M06-SX predicts that gadolinium tantalate in No. 13 (+4.5% shear deformation between [010] and [100]) has a calculated band gap of 6.2 eV.

DFT (PBEsol) predicts that ScCdNi4 in No. 216 has a V/N of 13 Å³/atom.

DFT (PBEsol) gives BeZnSeTe in No. 156 (remark: without LO-TO splitting) a highest optical phonon frequency at Γ of 510 cm⁻¹.

WC gives ordered Hf0.25Zr0.75O2 in No. 21 an electron band mass of 0.60 m_e.

DFT (PBEsol) predicts that PdCuSn4 in No. 123 has a V/N of 22 Å³/atom.

PET-MAD-S 1.6 (machine-learned potential) predicts that MgZnGa4O8 in No. 160 has a lowest optical-branch frequency at the BZ center (negative for an imaginary mode) of 129.6 cm⁻¹, a lattice thermal conductivity (κxx + κyy + κzz)/3 at room temperature of 16.60 W/(m·K), a phonon thermal conductivity κph in the plane normal to c at room temperature of 15.84 W/(m·K), a c-axis lattice thermal conductivity at room temperature of 18.13 W/(m·K) and an orientation-averaged phonon thermal conductivity at room temperature for isotopically pure material of 16.91 W/(m·K). Measurements on Zn0.5Mg0.5Ga2O4 (alloy, spinel, Fd-3m) find a thermal conductivity of 10.34 W/(m K) (single crystal, 298 K).

HSE06 hybrid DFT predicts that MgGa2HfO6 in No. 146 (uniaxial [11-20] strain of -1.2%) has a calculated Eg^dir of 5.470 eV.

PET-OMAD-S (machine-learned potential) gives hexagonal sodium antimonide (remark: without LO-TO splitting) a highest optical phonon frequency at Γ of 196 cm⁻¹.

HSE06 hybrid DFT gives Ag3Ga in No. 221 (+1.6% (111) biaxial strain) a V/N of 18 Å³/atom.

HSE06 hybrid DFT gives YIn2GaN4 in No. 6 a V/N of 15 Å³/atom.

DFT (PBEsol) predicts that BeCu2Br3Cl in No. 8 has an E_form of -0.7 eV atom⁻¹.

DFT-LDA predicts that K3AgO2 in No. 72 has a V/N of 19 Å³/atom. In the lab, K3AgO2 (P212121) shows a volume of 21.24 Å³/atom (diffraction).

HSE06 hybrid DFT gives YTaN2O in No. 26 (lattice parameters set to LaTaN2O values) a calculated band gap of 2.4 eV. In the lab, unstrained YTaN2O (alloy, Pnma) shows a band gap of 2.1 eV (diffuse reflectance).

HSE06 hybrid DFT predicts that Al3P2Sb in Cm (on the lattice of Ga3P2Sb) has a calculated Eg^dir of 1.482 eV.

PET-MAD-S 1.6 (machine-learned potential) gives baddeleyite-type NbNO a V/N of 11 Å³/atom. Experimentally, it has a volume of 10.65 Å³/atom (diffraction).

HSE06 hybrid DFT predicts that TiIrPtAu in No. 47 has a bulk modulus B of 254 GPa.